Calculated properties

* cubic lanthanum aluminate, +1.5% uniaxial strain along [110]: GW (G0W0 from PBE) computed smallest direct gap 4.743 eV [measured: unstrained LaAlO3 (perovskite, R-3c): band gap 5.6 eV]
* Cu2S2Sr (I4/mmm), on the lattice of BaCu2S2: AM05 elastic constant C33 108.8 GPa, elastic constant C44 9.20 GPa, Poisson's ratio (Hill average) 0.333
* BaCO3 (barium carbonate) (Pnma): DFT (LDA) volume 14.3 Å³ per atom [measured: volume 15.22 Å³/atom (diffraction)]
* CuAu-I-type AsGa2Sb, +2.4% biaxial strain in the (001) plane, other dimensions held: DFT (r2SCAN) (remark: doubtful: the gap is so narrow that the bands may be crossed or inverted) computed smallest direct gap 0.035 eV [measured: unstrained GaAs0.5Sb0.5 (alloy, F-43m): band gap 0.81 eV]
* NiS3Sb (C2/m): rVV10 density of states within about 0.2 eV of the Fermi level 0.490 states/eV per atom, shear modulus (Hill average) 13.47 GPa, Young's modulus (Hill average) 37.64 GPa, Poisson's ratio (Hill average) 0.397, longitudinal speed of sound in a polycrystal 4.170 km/s, transverse speed of sound in a polycrystal 1.722 km/s
* Na2NbO6Ta (R-3): DFT-PBEsol energy of formation -2.64 eV per atom
* GaInSe3, sheet, +2% uniaxial strain in its plane, at right angles to a shortest lattice vector, other dimensions held: DFT-PBE energy relative to the unstrained cell 2.348 meV/atom, uniaxial stress, positive in tension 1.422 N/m
* GeNb2S (Imm2): DFT-PBE mean Fermi velocity 3.351 10⁵ m/s